Simulation summary

HSEsol predicts that KScTi2O6 (Amm2, no. 38) has a theoretical band-gap energy of 3.99 eV.
DFT-PBE predicts that spinel Sn3N4 (Fd-3m) has a theoretical band-gap energy of 0.22 eV. When it is measured, the band gap is 1.6 eV (powder, soft X-ray absorption and emission spectroscopy).
HSE06@PBE gives a two-dimensional structure of BN a theoretical band-gap energy of 5.64 eV.
HSE06@PBE gives Rb2O6IBr (R3m, no. 160) (+0.5% isotropic strain within the (10-10) plane) a theoretical band-gap energy of 4.65 eV.